When MgZn2O3 (space group P63mc) (+3% biaxial strain in the (10-10) plane) is calculated with HSE06@PBE, the theoretical band gap E_g is 2.84 eV. When MgZn2O3 (alloy, P63mc) is measured, the band gap is 3.99 eV (film, optical transmission).

We ran r2SCAN meta-GGA on SiO2 (space group Imma) (+1.6% biaxial strain in the (100) plane, other dimensions held) and found that its theoretical band gap E_g is 6.12 eV. As measured, unstrained SiO2 (phase not stated) has a band gap of 9.0 eV (300 K).

We ran optB88-vdW on Al2O3 (space group Pna21) and found that its theoretical band gap E_g is 4.92 eV. In experiments on Al2O3 (R-3c), the band gap is 9.0 eV.

We ran SCAN on orthorhombic VCrO₄ (space group Cmcm) and found that its theoretical band gap E_g is 1.60 eV. Measurements on it find an optical gap of 2.62 eV (from a Tauc plot for direct transitions, at room temperature, by optical absorption, on a pressed polycrystalline pellet).

We ran r2SCAN meta-GGA on orthorhombic VWHf₂O₈ (space group Cmmm) (biaxially strained by +1% in the (100) plane) and found that its theoretical band gap E_g is 0.00 eV.

We ran PBE+D3(BJ) on NaCl-type SnAs (under an applied pressure of 4 GPa) and found that its theoretical band gap E_g is 0.00 eV.

When L10 FeNi (space group P4/mmm) (biaxially strained by +1% in the (001) plane) is calculated with DFT (PBE), the theoretical band gap E_g is 0.00 eV.

We ran DFT (PBE) on Fe2OS (space group R-3m) (remark: not the ground state) and found that its theoretical band gap E_g is 0.00 eV.

We ran GW (G0W0@PBE) on monoclinic In₄P₃As (space group Cm) and found that its theoretical band gap E_g is 0.88 eV.

We ran optB88-vdW on monoclinic AlInN₂ (space group Cm) and found that its theoretical band gap E_g is 1.27 eV. As measured, Al0.5In0.5N (alloy, wurtzite, P63mc) has an optical gap of 2.56 eV (film, sputtered on sapphire, degenerate n-type 10^20-10^21 cm-3, Burstein-Moss shifted).

When monoclinic Ni₃Fe₂Mn (space group P2/m) (biaxially strained by +2% in the (001) plane) is calculated with DFT (PBE), the theoretical band gap E_g is 0.00 eV.

When HfSn3O8 (space group Pm) is calculated with PBE0, the theoretical band gap E_g is 4.49 eV.